Calculated properties

DD-r2SCANH run on RuNaF₆ (R3̄), Ru-site Rh, 1 out of 4 (remark: doubtful) finished: calculated maximum bandgap in the neighbourhood of the Fermi energy = 5.872 eV
r²SCAN run on TiHf₂SiO₈ (I4̄m2), Ti-site Bi, 1 out of 4 finished: calculated maximum bandgap in the neighbourhood of the Fermi energy = 2.572 eV, calculated ε(lowest unoccupied) − ε(highest occupied) = 0.851 eV
HISS run on elpasolite-type FeLiK₂F₆ finished: calculated maximum bandgap in the neighbourhood of the Fermi energy = 6.303 eV, calculated ε(lowest unoccupied) − ε(highest occupied) = 6.303 eV, largest single-site spin moment (m_max) = 4.312 μB
GGA-PBEsol run on Al₃Ga₂InSb₆ (Pm), Ga-site Pb (site 1 of 2), 1 out of 8 finished: calculated maximum bandgap in the neighbourhood of the Fermi energy = 0.315 eV, calculated ε(lowest unoccupied) − ε(highest occupied) = 0.000 eV
HSEsol run on Ga₄In₃P₇ (R3m), Ga-site Al (site 4 of 4), 1 out of 12 finished: calculated maximum bandgap in the neighbourhood of the Fermi energy = 1.587 eV, calculated ε(lowest unoccupied) − ε(highest occupied) = 1.587 eV
r2SCANh run on Cs3Ca3SeI8 (P1), middle pair finished: calculated maximum bandgap in the neighbourhood of the Fermi energy = 2.863 eV, calculated ε(lowest unoccupied) − ε(highest occupied) = 2.863 eV
HSE run on AlGa₂N₃ (Pm) finished: calculated maximum bandgap in the neighbourhood of the Fermi energy = 3.699 eV, calculated ε(lowest unoccupied) − ε(highest occupied) = 3.699 eV; vs experiment: AlGa2N3 (alloy, P63mc): band gap = 4.09 eV (film, photoluminescence peak)
rev-vdW-DF2 run on ordered MoS₁.₇₅Te₀.₂₅ (Cm) finished: calculated maximum bandgap in the neighbourhood of the Fermi energy = 0.632 eV, calculated ε(lowest unoccupied) − ε(highest occupied) = 0.632 eV
B1WC run on GaAgTe₂ (I4̄2d), Ga-site In, 1 out of 8 finished: calculated maximum bandgap in the neighbourhood of the Fermi energy = 1.052 eV, calculated ε(lowest unoccupied) − ε(highest occupied) = 1.052 eV; vs experiment: undoped GaAgTe2 (chalcopyrite, I-42d): band gap = 1.32 eV (direct)
HSE run on Na2AcYS4 (P2/m), neutral Ac vacancy, 32-atom cell finished: calculated maximum bandgap in the neighbourhood of the Fermi energy = 2.487 eV, calculated ε(lowest unoccupied) − ε(highest occupied) = 0.000 eV, total spin moment per cell = 3 μB, largest single-site spin moment (m_max) = 0.492 μB
GGA-PBEsol run on BiAlSr₂O₆ (P2₁/c), neutral O vacancy defect (site 2 of 3), 40-site supercell (remark: doubtful) finished: calculated maximum bandgap in the neighbourhood of the Fermi energy = 1.367 eV
DFT-LDA run on SnCdP₂ chalcopyrite, Cd-site Na, 1 out of 10 finished: calculated maximum bandgap in the neighbourhood of the Fermi energy = 0.314 eV, calculated ε(lowest unoccupied) − ε(highest occupied) = 0.000 eV; vs experiment: undoped SnCdP2 (chalcopyrite, I-42d): band gap = 1.17 eV (298 K, direct)